Computed values

Compound & Symmetry & Theory & Volume [A^3/atom] & lab value \\
\hline
NiSi & Cmcm & r2SCAN meta-GGA & 11.4 & NiSi (Pnma): volume 12.15 Å³/atom (diffraction) \\